Calculations on Al3VZr2 [No. 166] with r2SCAN yield a unit-cell parameter a of 5.309 Å and a lattice parameter c of 12.98 Å. With SevenNet-l3i5 (machine-learned potential), we obtain for P substituting for O (next to 1 Cd and 3 Zn) in Mg2CdZnO4 [P3m1] (1 in 16) a substitution energy E_sub of 3.4 eV. Calculations on Cu8Ca2SbAs3 [No. 38] with PET-OMat-S (machine-learned potential) yield an aggregate shear-wave velocity VS of 2.131 km/s and a ΘD (elastic) of 279.8 K. With r2SCAN+rVV10, we obtain for Hg incorporated on the Ag sublattice in MnAg2F5 [No. 15] (1-in-8 replacement) a total magnetic moment per cell of 1 μ_B and a maximum local spin moment of 3.419 μ_B. With TASK, we obtain for a freestanding sheet of Sb2Te3 a conduction band minimum below the vacuum level of 3.9 eV. With r2SCAN, we obtain for VS(010) [No. 62] (film thickness 4.7 Å) a surface formation energy of 0.8 J/m^2. With r2SCAN+D3(BJ), we obtain for Cu incorporated on the Hg sublattice (site 4 of 7) in Hg7CdS4Se4 [No. 6] (1-in-14 replacement) a computed E_LUMO − E_HOMO of 0.000 eV. With r2SCAN, we obtain for Se incorporated on the vanadium sublattice in zircon-type VYO4 (1-in-6 replacement) a substitution energy E_sub of 8.4 eV. Calculations on N incorporated on the O sublattice in a sheet of SnO (25% N substitution) with WC yield a density of states within about 0.4 eV of the Fermi energy of 0.432 states/eV per atom. Calculations on P incorporated on the O sublattice in ZnSrO2 [No. 152] (1-in-18 replacement) with DD-RSH-CAM yield a computed E_LUMO − E_HOMO of 2.811 eV, a total magnetic moment per cell of 1 μ_B and a maximum local spin moment of 0.400 μ_B. With r2SCAN, we obtain for Sn incorporated on the Mo sublattice (site 1 of 2) in Mo6BaTe6 [No. 174] (1-in-12 replacement) a unit-cell parameter a of 9.691 Å, a lattice parameter c of 4.596 Å, an average distance from the dopant site to its 10 nearest neighbors of 2.880 Å and an atomic volume change ΔΩ/Ω0 of 1.050 %. Calculations on MoTa7(100) [No. 139] (film thickness 6.9 Å) with HSE06 (remark: doubtful) yield a density of states within about 0.2 eV of the Fermi energy of 0.858 states/eV per atom. Calculations on Ni2Ir(001) [No. 139] (film thickness 20.6 Å) with r2SCAN+rVV10 yield a work function φ of 4.9 eV. With HSE06, we obtain for In incorporated on the Ge sublattice (3-fold site) in Ge2SbSe3 [No. 2] (1-in-12 replacement) a density of states within about 0.4 eV of the Fermi energy of 0.184 states/eV per atom. With r2SCAN, we obtain for a neutral Tl-on-I antisite defect (next to 1 Fr and 5 Tl) in Tl3FrI4 [No. 65] (32 atoms per supercell) a total magnetic moment per cell of 2 μ_B. With BEEF-vdW, we obtain for Mn2NiPd [P4/mmm] a net spin moment of 2.2 μ_B/atom. With HSEsol, we obtain for Nb2ZrHfN4 [No. 156] a density of states within about 0.2 eV of the Fermi energy of 0.164 states/eV per atom. With HSE06, we obtain for FeVTa2(110) [No. 225] (film thickness 4.3 Å) (remark: doubtful: it includes the strain energy of another functional's geometry) a surface formation energy of 2.8 J/m^2. With vdW-DF-cx, we obtain for Si substituting for Ge in Mg2Cu3Ge [R-3m] (1 in 4) (remark: doubtful: it includes the strain energy of another functional's geometry) a substitution energy E_sub of -0.3 eV. Calculations on Ta incorporated on the Ti sublattice (3-fold site) in TiWC2 [No. 157] (1-in-9 replacement) with BEEF-vdW (remark: doubtful: it includes the strain energy of another functional's geometry) yield a substitution energy E_sub of 0.0 eV. With PBEsol, we obtain for In3ScS6 [No. 11] (remark: without LO-TO splitting) a highest-frequency Γ mode without LO–TO splitting of 347 1/cm. With HSEsol+SOC, we obtain for BiAgOSe(101) [No. 129] (film thickness 11.0 Å) an IP of 5.4 eV. Calculations on AlB2N2P [No. 156] with TPSS (remark: doubtful: the k-mesh, or the interpolation on it, may be too coarse) yield a density of states within about 0.4 eV of the Fermi energy of 0.065 states/eV per atom. Calculations on Ag incorporated on the Cu sublattice in CuC4NH3I [No. 2] (1-in-4 replacement) with LDA yield a computed largest gap near EF of 0.882 eV and a computed E_LUMO − E_HOMO of 0.882 eV. Measurements on undoped CuC4NH3I (P-1) find a band gap of 2.28 eV (powder, diffuse reflectance). Calculations on Nb3Ta2Zr [No. 123] with optB88-vdW yield a density of states within about 0.4 eV of the Fermi energy of 1.453 states/eV per atom. Calculations on chalcopyrite CuGaTe2 [I-42d] with HSE06 yield a computed largest gap near EF of 1.400 eV and a computed E_LUMO − E_HOMO of 1.400 eV. Experimentally, CuGaTe2 (I-42d) has a band gap of 1.24 eV (chalcopyrite, direct). With r2SCAN, we obtain for Bi incorporated on the vanadium sublattice in V3S4 [No. 176] (1-in-12 replacement) a density of states within about 0.4 eV of the Fermi energy of 0.470 states/eV per atom. Calculations on Pd7Ti3(100) [No. 12] (film thickness 13.7 Å) with HSE06 (remark: doubtful: it includes the strain energy of another functional's geometry) yield a surface formation energy of 1.9 J/m^2. Calculations on Cr7Nb6(10-11) [No. 166] (film thickness 8.3 Å) with HSE06 yield a work function φ of 3.9 eV. With HSE06, we obtain for Ba4PBiO(100) [No. 107] (film thickness 5.1 Å) a conduction band minimum below the vacuum level of 1.2 eV. With r2SCAN, we obtain for the (110) surface of HfTiSe4 [Imma] (10.3 Å film) a surface formation energy of 0.4 J/m^2. With HSE06, we obtain for Sn4Te5 [No. 164] a density of states within about 0.4 eV of the Fermi energy of 0.400 states/eV per atom.